Simulation summary

Ba2TcH7 (Cm), +4.5% shear strain between [001] and [010]; HSE; calculated E_g: 2.68 eV
K2GaF5 (P4/mmm); r²SCAN (remark: doubtful); harmonic mean of the directional hole effective masses: 4.003 m0
LaAgHgGa2 intermetallic (F222, orthorhombic); HSE; atomic volume: 21.9 Å3/atom
WPt2 (Immm), +2% biaxial strain in the (001) plane; EAM (force field); atomic volume: 16.4 Å3/atom
ZnHg2O3 (Cc); MACE-MPA-0+D3(BJ) (machine-learned potential); atomic volume: 15.7 Å3/atom
CuAu2In4 intermetallic (R-3m, rhombohedral); HSE; frequency of the lowest Γ-point optical mode (negative values denote imaginary frequencies): 47.90 cm^-1
NaF (sodium fluoride) (I4/mmm, tetragonal); vdW-DF3-opt2; frequency of the lowest Γ-point optical mode (negative values denote imaginary frequencies): 99.07 cm^-1
stannite CuZn2InS4 (I-42m), +2.4% uniaxial strain along [110]; r²SCAN (remark: without LO-TO splitting); highest phonon wavenumber at q = 0 (without LO–TO splitting): 332 cm^-1
silver indium bismuth chloride Ag2InBiCl6 (R3, rhombohedral); HSE; calculated lowest direct bandgap: 3.775 eV
Cs3KRb2Au3Cl3 (Cm); SCAN+rVV10; atomic volume: 39.5 Å3/atom
CdBiO2Cl (P2_1/m, monoclinic); r²SCAN; atomic volume: 19.0 Å3/atom [lab value: volume 18.65 Å³/atom (293 K, diffraction)]
B19 TiPd (Pmma, orthorhombic); r²SCAN; unit cell dimension a: 4.559 angstrom; unit-cell edge length b: 2.779 angstrom; c-axis lattice parameter: 4.874 angstrom; density: 8.298 g/cm3; mean nearest-neighbor separation: 2.722 angstrom [lab value: a = 4.56 Å (powder, X-ray diffraction, on the paper's own axes)]
magnesium tantalum carbide MgTa2C (R3m, rhombohedral); GGA-PBEsol; electrical resistivity at 300 K: 42.4 μΩ·cm
monoclinic HfO2 (P21/c); GGA-PBEsol; frequency of the lowest Γ-point optical mode (negative values denote imaginary frequencies): 118.3 cm^-1; average lattice thermal conductivity at 300 K: 12.91 W m-1 K-1; orientation-averaged phonon thermal conductivity at 300 K for isotopically pure material: 12.96 W m-1 K-1 [lab value: thermal conductivity 1.14 W/(m K) (monoclinic)]
Pd4CuIn3 intermetallic (P4/mmm, tetragonal); WC (remark: doubtful: it includes the strain energy of another functional's geometry); formation enthalpy: -0.44 eV/atom
CuF3 (copper(III) fluoride) (P6_322, hexagonal); MS1; atomic volume: 11.0 Å3/atom
Sc2B2AlN5 (R3m); MACE-MPA-0 (machine-learned potential); formation enthalpy: -0.53 eV/atom
In5NP2As2 (R3m, rhombohedral), at 4 GPa; PET-MAD-S 1.6+D3(BJ) (machine-learned potential) (remark: without LO-TO splitting); highest phonon wavenumber at q = 0 (without LO–TO splitting): 549 cm^-1
lanthanum nickel silicide LaNi2Si2 (I4/mmm, tetragonal), in the unit cell of ScNi2Si2; GGA-PBEsol (remark: doubtful: the average over energy may be far from the value at the Fermi level itself, and can even change the other way); density of states N(E) averaged over approximately E_F ± 0.2 eV: 0.847 states/eV per atom
yttrium tin antimonide Y3SnSb4 (Pm-3m, cubic); vdW-DF2 (remark: doubtful: the cell and its end members may not have kept one structure); SnSb–YSb mixing energy (Fm-3m endmembers as reference): 47.61 meV/atom
Ga5AlAs4Sb2 (P3m1, trigonal); PET-OMAD-S (machine-learned potential) (remark: without LO-TO splitting); highest phonon wavenumber at q = 0 (without LO–TO splitting): 329 cm^-1
barium phosphide BaP3 (C2/m, monoclinic), under biaxial strain of +2% in the (100) plane; PET-OMat-S (machine-learned potential); atomic volume: 26.0 Å3/atom
Rh7Ga intermetallic (Fm-3m, cubic), [001] axis strained uniaxially by +2.4%; HSE; calculated E_g: 0.00 eV
LaPdZnGa2 intermetallic (I-4m2, tetragonal); HSE12+SOC; atomic volume: 19.8 Å3/atom
Nd2Ni2GeSi (P-6m2); PET-OMat-S (machine-learned potential); atomic volume: 20.0 Å3/atom
Na2In2S3Se (C2, monoclinic); PET-MAD-S 1.6 (machine-learned potential); frequency of the lowest Γ-point optical mode (negative values denote imaginary frequencies): 68.41 cm^-1
Mg2Cd3S4Se (Imm2, orthorhombic), under biaxial strain of +1.5% in the (001) plane; r²SCAN; static dielectric constant: 8.1
CaRu2O6 (P-31m); LDA (remark: doubtful: it includes the strain energy of another functional's geometry); formation enthalpy: -1.82 eV/atom
cubic potassium hexafluorogermanate; GGA-PBEsol; frequency of the lowest Γ-point optical mode (negative values denote imaginary frequencies): 23.91 cm^-1
NiCu2In4 intermetallic (R-3m, rhombohedral), under biaxial strain of +2% in the (0001) plane; r²SCAN; atomic volume: 19.6 Å3/atom
Co7Al intermetallic (Fm-3m, cubic), [001] axis strained uniaxially by +1.5%; LDA; atomic volume: 10.3 Å3/atom
ZrGeO4 (I41/a), +1.5% biaxial strain in the (001) plane; HSE; atomic volume: 10.6 Å3/atom [lab value: unstrained ZrGeO4 (I41/a): volume 10.41 Å³/atom (diffraction)]